Q: What does PBEsol give for Sr2Zn3Al in Cm?
A: The minimum optical phonon frequency ω_min at the Γ point (imaginary modes negative) is 65.40 1/cm, the electron-phonon coupling constant λ is 0.416 and the conduction-electron mean free path at 300 K is 5.807 nm.

Q: What does rigid-ion Morse (force field) give for thortveitite-type scandium pyrogermanate (-0.75% equibiaxial strain in (100))?
A: The minimum optical phonon frequency ω_min at the Γ point (imaginary modes negative) is 131.2 1/cm.

Q: What does PET-OMAD-S (machine-learned potential) give for TiAuZnSn in Pmmm?
A: The minimum optical phonon frequency ω_min at the Γ point (imaginary modes negative) is 43.24 1/cm.

Q: What does MACE-MPA-0 (machine-learned potential) give for Ga5AlP4Sb2 in Pmm2 (+1.5% equibiaxial strain in (001))?
A: The minimum optical phonon frequency ω_min at the Γ point (imaginary modes negative) is 52.97 1/cm.

Q: What does HSE06 give for Rh3In in Pm-3m (in the Pt3In lattice)?
A: The minimum optical phonon frequency ω_min at the Γ point (imaginary modes negative) is 109.2 1/cm.

Q: What does HISS give for rhodium monoarsenide in P6_3/mmc?
A: The minimum optical phonon frequency ω_min at the Γ point (imaginary modes negative) is 82.07 1/cm.

Q: What does LDA give for ZrIn3 in I4/mmm (+2.4% equibiaxial strain in (001))?
A: The minimum optical phonon frequency ω_min at the Γ point (imaginary modes negative) is 75.57 1/cm.

Q: What does PBEsol give for BaSrMo2O8 in Pm (-0.8% equibiaxial strain in (100))?
A: The minimum optical phonon frequency ω_min at the Γ point (imaginary modes negative) is 43.28 1/cm.

Q: What does optB88-vdW give for rock-salt scandium monoselenide (+1.5% equibiaxial strain in (110))?
A: The minimum optical phonon frequency ω_min at the Γ point (imaginary modes negative) is 209.6 1/cm.

Q: What does PET-MAD-S 1.6+D3(BJ) (machine-learned potential) give for Cu2TeCl6 in R-3?
A: The minimum optical phonon frequency ω_min at the Γ point (imaginary modes negative) is 53.73 1/cm.

Task: estimate the PBEsol result for GeO2 in Ima2 (+1% uniaxial strain along [100]).
Answer: minimum optical phonon frequency ω_min at the Γ point (imaginary modes negative) 74.54 1/cm, direction-averaged optical dielectric constant 2.479 and isotropically averaged refractive index n(λ → ∞) 1.575
In experiments on unstrained GeO2 (P42/mnm), the electronic permittivity is 4.1 (in the basal plane). In experiments on unstrained GeO2 (quartz, P3121), the refractive index is 1.735.

Task: estimate the PET-OMAD-S (machine-learned potential) result for LaZnSi in P-6m2 (+3% equibiaxial strain in (0001)).
Answer: minimum optical phonon frequency ω_min at the Γ point (imaginary modes negative) 94.95 1/cm

Q: What does r²SCAN+D4 give for BaSiTe3 in P-1?
A: The minimum optical phonon frequency ω_min at the Γ point (imaginary modes negative) is 25.68 1/cm, the direction-averaged optical dielectric constant is 7.416 and the isotropically averaged refractive index n(λ → ∞) is 2.723.

Q: What does r2SCAN give for BeCu2BrCl3 in Cm (-0.8% biaxial strain in the (010) plane)?
A: The minimum optical phonon frequency ω_min at the Γ point (imaginary modes negative) is 51.85 1/cm.

Q: What does SevenNet-l3i5 (machine-learned potential) give for Hf3Ru2Pd in P4/mmm?
A: The minimum optical phonon frequency ω_min at the Γ point (imaginary modes negative) is 32.68 1/cm.

Task: estimate the PBEsol result for AlYO3 in R-3.
Answer: minimum optical phonon frequency ω_min at the Γ point (imaginary modes negative) 177.7 1/cm, direction-averaged optical dielectric constant 4.005, isotropically averaged refractive index n(λ → ∞) 2.001 and birefringence Δn (ne − no) -0.041
In experiments on AlYO3 (Pnma), the refractive index is 1.95 and the size of the birefringence is 0.017 (single crystal, at 589 nm). In experiments on AlYO3 (orthorhombic distorted perovskite (Pbnm), Pnma), the electronic permittivity is 3.625 (single crystal, along b, 300 K, spectroscopic ellipsometry).